First-principles data

α-stannous sulfide (Pnma), -1% uniaxial deformation along [001] by PET-OMat-S (machine-learned potential) -> isotropic average of the lattice thermal conductivity tensor at 300 K 1.579 W/m·K, Tr(κL)/3 at 300 K with zero isotopic mass variance 1.598 W/m·K [experiment: unstrained SnS (Pnma): thermal conductivity = 1.918 W/(m K) (polycrystal, 99% dense, 323 K, total conductivity from thermal diffusivity)]
yttrium orthotantalate (YTaO4) (I41/amd) by PET-OMAD-S (machine-learned potential) -> isotropic average of the lattice thermal conductivity tensor at 300 K 2.406 W/m·K, lattice thermal conductivity perpendicular to the c axis at 300 K 2.216 W/m·K, lattice thermal conductivity κL along c at 300 K 2.784 W/m·K, Tr(κL)/3 at 300 K with zero isotopic mass variance 2.407 W/m·K
ceria (ceric oxide) (Fm-3m), -1% biaxial strain parallel to (001) by PET-OMat-S+D3(BJ) (machine-learned potential) -> isotropic average of the lattice thermal conductivity tensor at 300 K 16.95 W/m·K, lattice thermal conductivity perpendicular to the c axis at 300 K 16.59 W/m·K, lattice thermal conductivity κL along c at 300 K 17.68 W/m·K, Tr(κL)/3 at 300 K with zero isotopic mass variance 16.98 W/m·K [experiment: unstrained CeO2 (Fm-3m): thermal conductivity = 10.8 W/(m K) (300 K), thermal conductivity = 11.5 W/(m K) (ceramic, 311 K, bulk density 6.20 g/cm3, not fully dense), thermal conductivity = 11.5 W/(m K) (ceramic, 311 K, not fully dense, bulk density 6.20 g/cm3, high vacuum apparatus)]
BaSrO2 (Pbcm), 2 + 2 superlattice by r2SCAN -> isotropic average of the lattice thermal conductivity tensor at 300 K 3.529 W/m·K, Tr(κL)/3 at 300 K with zero isotopic mass variance 3.535 W/m·K
fluorite calcium difluoride by PET-OMAD-S (machine-learned potential) -> isotropic average of the lattice thermal conductivity tensor at 300 K 8.867 W/m·K, Tr(κL)/3 at 300 K with zero isotopic mass variance 8.912 W/m·K [experiment: thermal conductivity = 10 W/(m K) (300 K)]
antifluorite Rb2O (Fm-3m) by PET-MAD-S 1.6+D3(BJ) (machine-learned potential) -> isotropic average of the lattice thermal conductivity tensor at 300 K 2.943 W/m·K, Tr(κL)/3 at 300 K with zero isotopic mass variance 2.949 W/m·K
ordered Ga0.5Al0.5N (P3m1) by PBEsol (remark: doubtful: two programs disagree under PBEsol) -> isotropic average of the lattice thermal conductivity tensor at 300 K 173.7 W/m·K, lattice thermal conductivity κL along c at 300 K 124.0 W/m·K, Tr(κL)/3 at 300 K with zero isotopic mass variance 186.3 W/m·K
NbTaLi2O6 (Amm2), +1% biaxial strain parallel to (001) by PET-OMat-S (machine-learned potential) -> isotropic average of the lattice thermal conductivity tensor at 300 K 3.889 W/m·K, Tr(κL)/3 at 300 K with zero isotopic mass variance 3.915 W/m·K
Al2GaN3 (P63mc), at 4 GPa by PET-OMat-S (machine-learned potential) -> isotropic average of the lattice thermal conductivity tensor at 300 K 152.8 W/m·K, lattice thermal conductivity perpendicular to the c axis at 300 K 179.3 W/m·K, lattice thermal conductivity κL along c at 300 K 99.81 W/m·K, Tr(κL)/3 at 300 K with zero isotopic mass variance 161.1 W/m·K
BiCuSeO (P4/nmm) by PET-OMAD-S (machine-learned potential) -> isotropic average of the lattice thermal conductivity tensor at 300 K 1.552 W/m·K, lattice thermal conductivity perpendicular to the c axis at 300 K 1.995 W/m·K, lattice thermal conductivity κL along c at 300 K 0.666 W/m·K, Tr(κL)/3 at 300 K with zero isotopic mass variance 1.554 W/m·K [experiment: thermal conductivity = 0.89 W/(m K) (polycrystal, 90% dense, 300 K, laser flash), thermal conductivity = 1.02 W/(m K) (undoped, literature value), thermal conductivity = 0.9 W/(m K) (298 K, undoped, total)]
alpha-germanium(II) telluride (R3m), +2% uniaxial deformation along [11-20] by PET-OMAD-S (machine-learned potential) -> isotropic average of the lattice thermal conductivity tensor at 300 K 5.084 W/m·K, lattice thermal conductivity perpendicular to the c axis at 300 K 5.219 W/m·K, lattice thermal conductivity κL along c at 300 K 4.815 W/m·K, Tr(κL)/3 at 300 K with zero isotopic mass variance 5.202 W/m·K [experiment: unstrained GeTe (R3m): thermal conductivity = 2.04 W/(m K) (lattice part), thermal conductivity = 5.9 W/(m K), thermal conductivity = 3 W/(m K) (300 K, lattice part)]
AlScCu2O4 (R-3m), superlattice period 2 + 2 by r2SCAN -> isotropic average of the lattice thermal conductivity tensor at 300 K 15.77 W/m·K, lattice thermal conductivity perpendicular to the c axis at 300 K 13.05 W/m·K, lattice thermal conductivity κL along c at 300 K 21.21 W/m·K, Tr(κL)/3 at 300 K with zero isotopic mass variance 15.94 W/m·K